According to HSE12s, C4MnNS5 [C2/c] (P = 4 GPa) has a computed smallest direct gap of 1.592 eV.

According to r2SCAN meta-GGA, In3NAsSb [Cm] (Cm order with 56% unlike pairs) has an energy relative to the Cm order with 33% unlike pairs of -45.60 meV/atom.

At the HSE06 hybrid DFT level, Tl2MnSnTe4 [I-42m] shows a largest spin moment on one atom of 4.482 μB.

According to DFT (PBEsol), Rh2BaGe2 [I4/mmm] has a density of states within about 0.2 eV of the Fermi level of 0.287 states/eV per atom.

According to r2SCAN meta-GGA, In2ScKBr6 [R3] (P = 6 GPa) has a computed band gap of 2.6 eV.

At the HSE06 hybrid DFT level, CoFe7 [Pmmm] shows a computed band gap of 0.0 eV.

At the TASK level, Cd3BeS4 [I-42m] (under uniaxial strain of +1% in the [110] direction) shows a mean electron effective mass of 0.25 m_e.

At the DFT-LDA level, MoCr4N3 [P63/mmc] (remark: doubtful: it includes the strain energy of another functional's geometry) shows a formation energy of -0.4 eV/atom.

At the DFT (PBEsol) level, SnCuNa2Cl6 [R3] (P = 0.5 GPa) shows a computed band gap of 0.0 eV.

At the DD-RSH-CAM level, hexachlorobenzene (C6Cl6) shows a computed smallest direct gap of 6.532 eV.

According to HSE06+D3(BJ), LuOBiS2 [P4/nmm] has a computed smallest direct gap of 1.164 eV.

At the DFT (PBEsol) level, Ca2NiO4 [I4/mmm] (spins ferromagnetic) shows a volume of 11 Å³/atom.

According to DFT (PBEsol), AgF2H [R-3m] has a volume of 14 Å³/atom.

At the rVV10 level, CS2 [P42/mnm] shows a volume of 26 Å³/atom.

At the SG4 level, Sn5STe4 [Imm2] (P = 4 GPa) shows a volume of 27 Å³/atom.

At the HSE06 hybrid DFT level, CuGaBr4 [I-4] shows a computed band gap of 3.5 eV.

At the r2SCAN meta-GGA level, Ga2HfFeMn [I-4m2] shows a computed band gap of 0.0 eV.

According to HSE06 hybrid DFT, Ga4InN5 [Cm] has a computed band gap of 2.2 eV. In the lab, Ga4InN5 (alloy, P63mc) shows a band gap of 2.66 eV (film, 45 nm, band-edge photoluminescence peak).

At the DFT (PBEsol) level, Ni3Sb [P63/mmc] (P = 20 GPa) shows a volume of 11 Å³/atom. Measurements on Ni3Sb (Pmmn) at ambient pressure find a volume of 13.02 Å³/atom (diffraction).

According to HSE06+D3, C8H19AlCl2N2 [P21] (remark: doubtful) has a hole mass (harmonic mean over directions) of 6.506 m_e.

At the N12 level, PbCd4S5 [I4/mmm] shows a formation energy of -0.4 eV/atom.

At the EAM (force field) level, PtNi3Co4 [P2/m] shows a volume of 11 Å³/atom.

According to DFT (PBEsol), Co7Nb2 [C2/m] ((100) plane strained biaxially by -1.6%) has a longest distance from Co to its first shell of neighbours of 2.759 Å and a strain normal to the (100) plane of 2.031 %.

According to HSE06 hybrid DFT, Al2HfF8 [C2/m] ((010) plane strained biaxially by -1%) (remark: doubtful) has a mean electron effective mass of 4.20 m_e.